Simulation summary

Cl<sub>3</sub>LaSiSr<sub>2</sub> [P4/mmm]
functional: r2SCAN
volume: 31.9 Å³ per atom

ClH<sub>3</sub>O [R3m]
functional: PBE
volume: 14.6 Å³ per atom

Mg<sub>2</sub>N<sub>2</sub>Pd [Cmc2<sub>1</sub>]
functional: HSEsol
volume: 10.9 Å³ per atom

PaRbSe<sub>3</sub> [R-3m]
functional: r2SCAN+rVV10
volume: 34.7 Å³ per atom

BLiO<sub>4</sub>Si [Pc]
functional: r2SCAN
volume: 9.4 Å³ per atom
measured: BLiO4Si (I-4): volume = 9.29 Å³/atom (diffraction)

BrCsI<sub>2</sub>Rb<sub>2</sub> [I4/mmm]
functional: r2SCAN+rVV10
volume: 48.1 Å³ per atom

tetragonal double perovskite CdO<sub>6</sub>Sr<sub>2</sub>W
functional: r2SCAN
volume: 13.6 Å³ per atom

Cl<sub>5</sub>CsSn<sub>2</sub> [I4/mcm]
functional: r2SCAN+rVV10
volume: 30.0 Å³ per atom
measured: volume = 30.91 Å³/atom (diffraction)

BaBiPbSb [Pmmm]
functional: optB86b-vdW
volume: 32.4 Å³ per atom

Be4OF6 [C2]
functional: r2SCAN+rVV10
volume: 9.4 Å³ per atom

Co<sub>6</sub>Fe<sub>3</sub>Ge<sub>3</sub>O<sub>16</sub> [C2]
functional: r2SCAN
volume: 10.3 Å³ per atom

AgBr<sub>6</sub>CoK<sub>2</sub> [P2<sub>1</sub>/c]
functional: r2SCAN+rVV10
volume: 27.6 Å³ per atom